DFT results

* orthorhombic TaRe2B (Cmcm, orthorhombic): r2SCAN bulk modulus B 340 GPa
* tetragonal CuAuWTe4 (P-42c, tetragonal): r2SCAN bulk modulus B 23 GPa
* cubic ScTi3N4 (Pm-3m, cubic): r2SCAN bulk modulus B 273 GPa
* SnBi2Sb2 (P-3m1): r2SCAN bulk modulus B 36 GPa
* rhombohedral LiBe6 (R-3, rhombohedral): r2SCAN bulk modulus B 98 GPa
* trigonal CsBe2I5 (P31m, trigonal): r2SCAN bulk modulus B 10 GPa
* B9C2N9 (R3m): r2SCAN bulk modulus B 396 GPa
* baddeleyite-type HfO2: r2SCAN bulk modulus B 207 GPa; vs expt.: bulk modulus 195 GPa (X-ray diffraction under pressure)
* monoclinic TlV3O8 (P21/m, monoclinic): r2SCAN+U bulk modulus B 32 GPa
* rhombohedral In5Te6 (R-3m, rhombohedral): r2SCAN+rVV10 bulk modulus B 35 GPa
* monoclinic LiMgTi2TaC2O3 (P21/m, monoclinic): r2SCAN bulk modulus B 179 GPa
* tetragonal TaMo2 (I4/mmm, tetragonal): r2SCAN bulk modulus B 254 GPa
* Cu2BeSiO4 (Pc): r2SCAN bulk modulus B 149 GPa
* cubic Lu3NbOs4 (Im-3m, cubic): r2SCAN+rVV10 bulk modulus B 198 GPa
* orthorhombic OsAsS (Pbca, orthorhombic): r2SCAN+rVV10 bulk modulus B 195 GPa
* orthorhombic Y2GaSbO7 (Imma, orthorhombic): r2SCAN bulk modulus B 192 GPa
* hexagonal Mg2TeSe (P63/mmc, hexagonal): r2SCAN+rVV10 bulk modulus B 59 GPa
* hexagonal Cu2O (P6422, hexagonal): r2SCAN bulk modulus B 106 GPa; vs expt.: Cu2O (cuprite, Pn-3m): bulk modulus 110 GPa (low-temperature limit)
* Mg2BeSiB2C2 (P3m1): r2SCAN bulk modulus B 161 GPa
* hexagonal CrN2 (P-6m2, hexagonal): r2SCAN bulk modulus B 347 GPa; vs expt.: CrN2 (P63/mmc): bulk modulus 286 GPa (in situ high-pressure X-ray diffraction)
* Al2O3 (Pnnm): r2SCAN bulk modulus B 198 GPa; vs expt.: Al2O3 (phase not stated): bulk modulus 239 GPa
* tetragonal Cu11CoIn4S16 (P-4m2, tetragonal): r2SCAN+rVV10 bulk modulus B 83 GPa
* trigonal CsLi2Tl2ScF8 (P-3m1, trigonal): r2SCAN bulk modulus B 42 GPa
* monoclinic BiHfSbO4S (P21/c, monoclinic): r2SCAN+rVV10 bulk modulus B 99 GPa